First-principles data

TiSiC2 in Cm, -0.8% biaxial strain in the (001) plane by PBE => lattice parameter a 36.57 Å, b-axis length 3.183 Å, lattice parameter c 5.642 Å, density 3.543 g/cm³, average distance from each atom to its closest neighbor 1.925 Å, d_min(C–first shell) 1.854 Å
M'-type GdTaO4, +2% biaxial strain in the (001) plane by PBEsol => lattice parameter a 5.258 Å, b-axis length 5.585 Å, lattice parameter c 5.263 Å, density 8.708 g/cm³, average distance from each atom to its closest neighbor 1.992 Å, d_min(O–first shell) 1.885 Å [measured: GdTaO4 (P2/c): a = 5.17 Å (on the paper's own axes)]
Pb3HfTi2O9 in Cmmm, at 12 GPa by r²SCAN => lattice parameter a 5.547 Å, b-axis length 16.63 Å, lattice parameter c 3.948 Å, density 9.485 g/cm³, average distance from each atom to its closest neighbor 2.066 Å, d_min(O–first shell) 1.886 Å
Cd2InGa3O8 in R-3m by PBEsol => lattice parameter a 6.133 Å, lattice parameter c 15.55 Å, density 6.655 g/cm³, average distance from each atom to its closest neighbor 2.046 Å, d_min(Cd–first shell) 2.157 Å, maximum first-shell bond length around cadmium 2.174 Å